TiMoN2 [P-3m1], (10-10) surface, 12.3 Å film by GGA-PBE => work function 3.81 eV
tetragonal BaCuRuAs₂ (100) surface [I4̄m2, No. 119], slab thickness = 8.3 Å by r²SCAN+rVV10 => calculated band gap 0.00 eV
monoclinic MgZn₃Ge₄O₁₂ [C2, No. 5] by GGA-PBEsol => mean electron effective mass 0.29 electron masses
hexagonal Ta₂V₃Si (101̄0) surface [P6₃/mmc, No. 194], slab thickness = 12.7 Å by PET-OMat-S (machine-learned potential) => surface energy 2.60 J/m²
tetragonal ZrCuSiP (100) surface [P4/nmm, No. 129], slab thickness = 5.3 Å by GGA-PBEsol => density of states within about 0.2 eV of the Fermi level 0.700 states/eV per atom
ZrGe [Fm-3m] by GGA-PBE (remark: doubtful: it includes the strain energy of another functional's geometry) => formation energy -0.74 eV per atom
orthorhombic CoFe (010) surface [Cmme, No. 67], slab thickness = 5.9 Å by GGA-PBEsol => surface energy 2.65 J/m²
orthorhombic MgNb₂O₅ (001) surface [Cmcm, No. 63], slab thickness = 9.8 Å by MACE-MPA-0 (machine-learned potential) => surface energy 0.64 J/m²
anti-CdCl2-type cesium oxide (112̄0) surface, slab thickness = 8.3 Å by GGA-PBE => calculated band gap 0.74 eV [measured: Cs2O (R-3m): band gap = 2.0 eV (n-type)]
rock-salt lutetium monoselenide (110) surface, slab thickness = 11.9 Å by GGA-PBE => mean distance to the nearest neighbour 2.771 Å, distance between the film's outermost nuclei 10.21 Å, shortest distance between two atoms 2.716 Å
orthorhombic NiCuAl [Imm2, No. 44], neutral missing Al atom (v_Al), 27 atoms/cell by GGA-PBE => density of states within about 0.4 eV of the Fermi level 0.439 states/eV per atom
gallium telluride (GaTe), Si substitutional on Ga (Si_Ga) (site 2 of 3) in a sheet, x_Si = 8.33% by GGA-PBEsol => height between the outermost atoms 5.451 Å, mean distance from the doped site to its 4 nearest neighbours 2.567 Å, change in area per atom 1.291 %
platinum (Pt), (110)-oriented surface, slab thickness = 8.4 Å by GGA-PBEsol => density of states within about 0.2 eV of the Fermi level 2.062 states/eV per atom
hexagonal rubidium carbonate (Rb₂CO₃) [P6₃/mcm, No. 193] by r²SCAN => lattice constant a 5.755 Å, lattice constant c 7.200 Å, density 3.714 g/cm³, mean distance to the nearest neighbour 1.838 Å, shortest distance between two atoms 1.300 Å [measured: Rb2CO3 (P21/c): density = 3.47 g/cm³]
trigonal MoSSe [P3̄m1, No. 164], sheet, 5 ML by HSE06@PBE (remark: doubtful) => electron affinity 3.58 eV
trigonal NbMo₂ (101̄0) surface [P3̄m1, No. 164], slab thickness = 10.5 Å by AM05 (remark: doubtful: the cells may differ in a second way, such as a distortion that only some of them made, so their differences needn't come from the stated change) => surface energy 2.74 J/m²
orthorhombic ordered In₀.₅Ga₀.₅N [Pmc2₁, No. 26], neutral missing Ga atom (v_Ga), 32 atoms/cell by GGA-PBE => calculated widest gap near the Fermi level 0.230 eV, calculated gap between filled and empty levels 0.230 eV [measured: In0.5Ga0.5N (alloy, wurtzite, P63mc): band gap = 1.75 eV (film, 295 K, optical absorption)]
orthorhombic tin antimonide (SnSb) [Pmna, No. 53], (100)-oriented surface, slab thickness = 12.0 Å by GGA-PBEsol => surface energy 0.40 J/m²
monoclinic Al₂InGa₂P₃As₂ (010) surface [Cm, No. 8], slab thickness = 4.0 Å by GGA-PBE => electron affinity 3.67 eV
trigonal Cd₂SnSSe₂ [P3m1, No. 156] by r²SCAN (remark: doubtful) => density of states within about 0.4 eV of the Fermi level 0.055 states/eV per atom
zinc oxide (ZnO), (101̄0)-oriented surface, slab thickness = 8.5 Å by DFT-LDA => ionization potential 6.24 eV [measured: ionisation energy = 7.82 eV ((10-10) face)]
rhombohedral vanadium(III) bromide (VBr₃) [R3̄, No. 148], sheet, 1L by optB88-vdW => largest spin moment on one atom 1.975 μB
ScInN2 [R-3m], (11-20) surface, 8.2 Å film by GGA-PBEsol => work function 4.10 eV
ZrTiO4 [P21/m], (010) surface, 7.7 Å film by PBE+U (remark: doubtful: it includes the strain energy of another functional's geometry) => surface energy 0.49 J/m²
c-boron nitride (110) surface, slab thickness = 11.5 Å by r²SCAN+rVV10 => calculated band gap 3.06 eV [measured: bulk BN (cubic, F-43m): band gap = 6.4 eV]
rhombohedral V₂CoNiSi₂ [R3m, No. 160], neutral missing Ni atom (Va_Ni), 24 atoms/cell by GGA-PBE (remark: doubtful) => density of states within about 0.4 eV of the Fermi level 0.560 states/eV per atom
GeSiO4 [Pc], (010) surface, 5.1 Å film by PET-OMAD-S (machine-learned potential) => surface energy 0.68 J/m²
Ti2HfCN2 [Imm2], Nb substituting for Ti (site 2 of 2), 1 in 10 by GGA-PBE => density of states within about 0.4 eV of the Fermi level 0.351 states/eV per atom
trigonal ordered MoS₁.₅Se₀.₅ [P3m1, No. 156], P substitutional on S (P_S) (site 1 of 3), substitution level 1/12 by r²SCAN (remark: doubtful: it includes the strain energy of another functional's geometry) => substitution energy 1.75 eV
tetragonal ordered Mg₀.₈Zn₀.₂O [I4/m, No. 87], Li substitutional on Zn (Li_Zn), substitution level 1/4 by GGA-PBE (remark: doubtful: the moment doesn't fit the electron count, so bands are partly filled on this k-mesh) => net spin moment of the cell 0.893 μB, largest spin moment on one atom 0.120 μB
orthorhombic titanium dioxide (TiO₂) [Pnma, No. 62] by HSE => calculated band gap 4.55 eV [measured: TiO2 (phase not stated): band gap = 3.0 eV (bulk)]
trigonal Ti₃Al₃Si₂C₄ [P3m1, No. 156], neutral missing Al atom (v_Al) (site 2 of 3), 48-atom supercell, elemental reference states by GGA-PBE (remark: doubtful: it includes the strain energy of another functional's geometry) => formation energy 3.82 eV